Computed values

| compound | space group | case | method | remark | calculated energy gap [eV] | observed |
|---|---|---|---|---|---|---|
| GaS | P-6m2 | on the lattice of GaSe | HSE06@PBE | - | 1.60 | unstrained GaS (P63/mmc): band gap = 2.4 eV (approximate) |
| TaBiS4 | P-6m2 | - | HSE06 | - | 0.00 | - |
| Cu2O | Pn-3m | - | HSEsol | - | 2.05 | band gap = 2.1 eV (298 K) |
| Y2TaNbO8 | C2 | +3% uniaxial strain along [010], other dimensions held | HSE06@PBE | - | 5.67 | - |
| InSc2N3 | Immm | - | LAK | - | 1.79 | - |
| ordered PdSe0.5Te0.5 | - | two-dimensional (2D) nanosheet, at the lattice parameters of Mn2SeTe | LDA | - | 0.00 | - |
| ScB7N8 | P-6m2 | at the lattice parameters of AlB7N8 | HSE06+D3(BJ) | - | 0.00 | - |
| hexagonal LaCl3 | - | under biaxial strain of -0.8% in the (0001) plane | HSE06@PBE | - | 6.76 | unstrained LaCl3 (P63/m): band gap = 7.0 eV |
| Sn3GeSSe2Te | - | two-dimensional (2D) nanosheet | HSE06 | - | 1.40 | - |
| LiInO | P4/mmm | under 7.5 GPa pressure | PBEsol | - | 0.00 | - |
| Zn2SSe | P3m1 | - | PBEsol+D3(BJ) | - | 1.44 | - |
| PbGePAs | R3m | under 4 GPa pressure | PBE0 | - | 0.87 | - |
| Ni3Cu | Pm-3m | under 6 GPa pressure | r2SCAN | - | 0.00 | - |
| Nb2ZrHfSe8 | - | two-dimensional (2D) nanosheet | LDA | - | 0.00 | - |
| CSi9 | I-4m2 | - | PBEsol | - | 0.00 | - |
| SiGe9 | Imm2 | -1.5% biaxial strain in the (100) plane | HSEsol | doubtful: the step to a band edge, which was taken from another method's bands, may not hold here | 0.70 | - |
| SnZn2SiO6 | R3 | under biaxial strain of -1.2% in the (0001) plane | GLLB-SC | - | 4.70 | - |
| 4H-Si | P63/mmc | - | r2SCAN | - | 0.77 | Si (Fd-3m): band gap = 1.12 eV (298 K) |
| TaPb2YO6 | Pmm2 | - | HSEsol | - | 3.00 | - |
| AgInGa2C2 | P-3m1 | at 3 GPa | LDA+SOC | - | 0.00 | - |
| ordered W0.5Mo0.5Te2 | P-6m2 | - | LDA | - | 0.73 | - |
| Ge2Si | I-4m2 | - | GW (G0W0 from PBE) | - | 0.91 | - |
| ordered Sc0.75In0.25N | P-43m | under biaxial strain of -1% in the (111) plane | PBE | - | 2.19 | - |
| AlGa2B2N5 | Imm2 | -3.6% biaxial (001) strain at constant perpendicular cell length | HSE06@PBE | - | 4.03 | - |
| AlScYN3 | Imm2 | - | r2SCAN0 | - | 2.61 | - |
| SnGe2C3 | Imm2 | - | PBE0 | - | 2.79 | - |
| InGaAl4P6 | C222 | +0.75% uniaxial strain along [010] | HSE06@PBE | - | 2.26 | - |
| Y3C2Br | P-3m1 | under biaxial strain of -1.5% in the (0001) plane | LDA | - | 0.00 | - |
| Fe2Cs2Cl3I3 | Cm | - | HSEsol | - | 2.99 | - |
| Cd2Zn3S3Se2 | R3m | - | r2SCANh | - | 2.34 | - |
| AlAgSb4O12 | P2/m | +2.25% [100]/[010] shear strain | PBEsol | - | 0.00 | - |
| ordered Si0.375Ge0.625 | Pmm2 | under biaxial strain of +0.75% in the (100) plane | GFN1-xTB (tight binding) | - | 0.00 | - |